DFT results

L10 iron platinum; SevenNet-0 (machine-learned potential); bulk elastic modulus 182 GPa; vs measured: FePt (L1_0 tetragonal, P4/mmm): bulk modulus = 231 GPa (300 K, high-pressure synchrotron powder XRD)
NaP2SbSe6 (C2, no. 5); r2SCAN+D3(BJ); formation energy per atom -0.40 eV atom⁻¹
Sb2S3 (antimony trisulfide) (Pnma, no. 62); HSE06@PBE; calculated direct band gap 1.710 eV; vs measured: smallest direct gap = 1.72 eV (single crystal, optical absorption)
NaCrSe2 (R-3m), +0.75% uniaxial strain along [1-100]; GGA-PBEsol; volume per atom 20.2 A^3/atom; vs measured: unstrained NaCrSe2 (R-3m): volume = 20.34 Å³/atom (4 K, diffraction)
cubic perovskite BaRuO3 (Pm-3m); SevenNet-0 (machine-learned potential); polycrystalline longitudinal sound velocity 5.450 km/s; speed of sound (shear waves, polycrystal) 2.743 km/s; Debye characteristic temperature from elastic data 385.1 K
ErGdO8V2 (I-4m2, no. 119); HSE; calculated band gap 0.00 eV
Al2O6SrZr (P4/mmm, no. 123), at 6 GPa; HSE06@PBE; calculated direct band gap 4.341 eV
Al3PAs2 (I-4m2); r²SCAN; harmonic mean of the directional hole effective masses 0.298 m0; Voigt–Reuss–Hill shear modulus 47.12 GPa; VRH-averaged elastic modulus E 118.3 GPa; elastic constant C11 152.9 GPa; elastic constant C12 30.28 GPa
ordered W0.5Mo0.5S2 (P-6m2, no. 187), +3% biaxial strain in the (0001) plane; PBE+D3(BJ); elastic strain energy 26.37 meV/atom; direction-averaged in-plane stress σip (positive for tension) 7.903 GPa
ordered In0.75Ga0.125Al0.125N (Pm, no. 6); GFN1-xTB (tight binding); lowest optical-branch frequency at the BZ center (negative for an imaginary mode) 48.06 cm^-1
AsBrMo (R3m, no. 160); PBE+D3(BJ) (remark: doubtful); average ε∞ 21.84; polarization-averaged long-wavelength refractive index 4.674
Co3PdSi4 (Pm, no. 6); GGA-PBE; avg. NN distance at the Co site (10 neighbors) 2.522 Å
Co4TaW (P-6m2, no. 187); GGA-PBEsol; volume per atom 11.9 A^3/atom
MoS4Zr (Cmmm, no. 65); r²SCAN; formation energy per atom -1.03 eV atom⁻¹
Ga2AlN2Sb (Imm2); PET-MAD-S 1.6 (machine-learned potential) (remark: doubtful: it relaxed to a cell whose proportions differ from the given one's by over 8%); Voigt–Reuss–Hill shear modulus 17.77 GPa; VRH-averaged elastic modulus E 47.55 GPa
Fe2Pb (P63/mmc); GGA-PBEsol; DOS near EF (about ±0.2 eV) 0.949 states/eV per atom; spin polarization near the Fermi level -62.59 %; maximum site-projected spin moment 2.592 Bohr magnetons
α-quartz GeO2 (P3221); GGA-PBE (remark: without LO-TO splitting); top zone-centre optical mode 882 cm^-1; vs measured: highest zone-centre phonon = 960 cm⁻¹ (Raman)
GePt3 (C2/m, no. 12), at 6 GPa; r²SCAN; calculated band gap 0.00 eV
Cd2MnSeTe2 (Imm2, no. 44), -2% biaxial strain in the (001) plane; HSE; maximum site-projected spin moment 4.465 Bohr magnetons
PtO2 (platinum dioxide), 2D form; MACE-MPA-0 (machine-learned potential); formation energy per atom -0.59 eV atom⁻¹
GeHfS6Si (P2, no. 3); GGA-PBE; formation energy per atom -0.54 eV atom⁻¹
C4FeY2 (Ibam, no. 72); GGA-PBE; formation energy per atom -0.31 eV atom⁻¹
As2Cl2NbSc (P-6m2, no. 187); DFT-LDA; DOS near EF (about ±0.2 eV) 0.659 states/eV per atom
MnFe2Al (I4/mmm), +1.5% biaxial strain in the (100) plane; DFT-LDA; maximum site-projected spin moment 2.081 Bohr magnetons